Formula  Symmetry  Case  Theory  Remark  Result  observed
Li2SrSnS4  #121  -  DFT (PBEsol)  without LO-TO splitting  highest-frequency Γ mode without LO–TO splitting 372 cm⁻¹  -
GeMoN2F4  #38  -  PBE+D3(BJ)  -  volume per atom 15 Å3/atom  -
β-Si3N4  P63/m  +1% biaxial strain in the (0001) plane  DFT (PBE)  -  lattice parameter a 7.737 Å; c-axis lattice parameter 2.914 Å; ρ_calc 3.083 g/cm³; nearest-neighbor distance averaged over all atoms 1.753 Å; minimum first-shell distance around Si 1.753 Å; longest Si bond length in the first coordination shell 1.760 Å  unstrained Si3N4 (β, P63/m): a = 7.59, c = 2.9 Å, density = 3.1 g/cm³ (ceramic, hot-pressed)
Ta3Sn  #194  -  DFT (PBEsol)  -  DOS near EF (about ±0.2 eV) 1.093 states/eV per atom  -
antiperovskite Ca3NBi  #221  -  MACE-MPA-0 (machine-learned potential)  -  vL (polycrystal) 4.664 km/s; aggregate shear-wave velocity VS 2.870 km/s; Debye temperature (elastic) 327.6 K  -
TaNbC2  #187  biaxially strained by -0.8% in the (0001) plane  DFT (PBE)  -  strain along the (0001) plane normal 0.260 %  -
Zn2Ga3AlO8  #166  -  PET-OMat-S+D3(BJ) (machine-learned potential)  -  volume per atom 10 Å3/atom  -
L10 PtPd  #123  biaxially strained by +1.5% in the (001) plane  DFT (PBE)  -  lattice parameter a 2.835 Å; c-axis lattice parameter 3.863 Å; ρ_calc 16.12 g/cm³; nearest-neighbor distance averaged over all atoms 2.784 Å; minimum first-shell distance around Pt 2.784 Å; longest Pt bond length in the first coordination shell 2.835 Å  -
NaAgH2O2  #18  uniaxial strain ∥ [100]: +3%, transverse dimensions constant  DFT (PBE)  -  conduction-band effective mass 1.46 m_0  -
Ba2TiRuO6  #123  biaxially strained by -1.5% in the (001) plane  DFT-LDA  doubtful  largest on-site spin moment 0.000 μB  -
BaPbO3  #74  Imma symmetry before relaxation  vdW-DF  -  ΔEf -1.9 eV per atom  -
GeSi2O6  C222  +1% uniaxial strain along [100], other dimensions held  DFT (PBEsol)  -  energy relative to the unstrained structure 0.859 meV per atom; tension-positive uniaxial stress 1.876 GPa  -
monoclinic Cr3Se4  #12  -  DFT (PBE)  -  lattice parameter a 13.33 Å; b 3.673 Å; c-axis lattice parameter 6.432 Å; ρ_calc 5.597 g/cm³; nearest-neighbor distance averaged over all atoms 2.548 Å; conventional unit cell angle β 117.2 °  b = 3.607 Å (diffraction, on the paper's own axes), density = 5.818 g/cm³ (monoclinic, NiAs-related, X-ray density, X-ray diffraction)
Ba2CdTeS6  #87  -  DFT-LDA  -  DOS near EF (about ±0.2 eV) 0.206 states/eV per atom  -
Mg2HfTiO6  #25  -  RPBE  -  conduction-band effective mass 0.50 m_0  -
AsTaSe4  #65  -  DFT (PBEsol)  -  ρ_calc 6.580 g/cm³; nearest-neighbor distance averaged over all atoms 2.557 Å; lattice parameter a 8.792 Å; b 8.956 Å; c-axis lattice parameter 3.665 Å; avg. NN distance at the Se site (3 neighbors) 2.593 Å  -
Rb2AgTiF6  #225  -  SevenNet-l3i5 (machine-learned potential)  -  ΔEf -2.7 eV per atom  -
LiBr  #194  -  DFT (PBE)  -  frequency of the lowest Γ-point optical mode (negative values denote imaginary frequencies) 69.71 cm⁻¹; mean electronic dielectric constant ε∞ 3.438; long-wavelength index of refraction (isotropic average) 1.854; birefringence Δn (ne − no) -0.008  LiBr (Fm-3m): electronic permittivity = 3.17, refractive index = 1.784 (at 589 nm, 298 K)
CdGeAs4O2  #187  -  MACE-MPA-0 (machine-learned potential)  doubtful: it relaxed to a cell whose proportions differ from the given one's by over 8%  volume per atom 19 Å3/atom  -
MgGeN2  #156  +1.6% axial strain in the [0001] direction  HSE06 hybrid DFT  -  calculated minimum vertical band gap 1.191 eV  MgGeN2 (Pna21): band gap = 4.28 eV (film, optical transmittance)
Ti2NbN3  Immm  -  PET-MAD-S 1.6 (machine-learned potential)  -  volume per atom 10 Å3/atom  -
CuInO2  #160  uniaxial strain ∥ [11-20]: +1.5%, transverse dimensions constant  DFT (PBE)  -  nearest-neighbor distance averaged over all atoms 2.070 Å; minimum first-shell distance around In 2.120 Å; longest In bond length in the first coordination shell 2.148 Å  -
Ti3AlO6  #146  same cell size and shape as Ti3GaO6  DFT (PBEsol)  -  DOS near EF (about ±0.2 eV) 0.600 states/eV per atom; near-EF spin polarization 19.68 %; largest on-site spin moment 0.381 μB  -
InNbC2  #186  -  PET-OMAD-S (machine-learned potential)  without LO-TO splitting  highest-frequency Γ mode without LO–TO splitting 805 cm⁻¹  -
ZnGa2  Fm-3m  -  rev-vdW-DF2  -  volume per atom 19 Å3/atom  -
LuSi2TaO8  #82  -  DFT (PBEsol)  doubtful: it includes the strain energy of another functional's geometry  ΔEf -3.0 eV per atom  -
Gd2Cu2Ga  #64  -  PBE+U  -  total magnetic moment per atom 3.0 μ_B/atom  -
TaMoSe4  #187  -  rev-vdW-DF2  -  volume per atom 21 Å3/atom  -
layered LiCoO2  -  -  MACE-MPA-0+D3(BJ) (machine-learned potential)  -  elastic stiffness c44 44.54 GPa  -
TaInPCl  -  sheet, +1.5% biaxial strain in its plane  DFT-LDA  -  energy relative to the unstrained structure 4.385 meV per atom; average in-plane stress (tensile positive) 2.347 N/m  -
Mn6In2CN  #123  biaxially strained by -1.5% in the (001) plane  PET-OMat-S (machine-learned potential)  -  energy relative to the unstrained structure 2.690 meV per atom; mean biaxial stress (tension positive) -2.712 GPa  -
Sr2HfSnO6  Fm-3m  -  revTPSS  doubtful: it includes the strain energy of another functional's geometry  ΔEf -2.8 eV per atom  -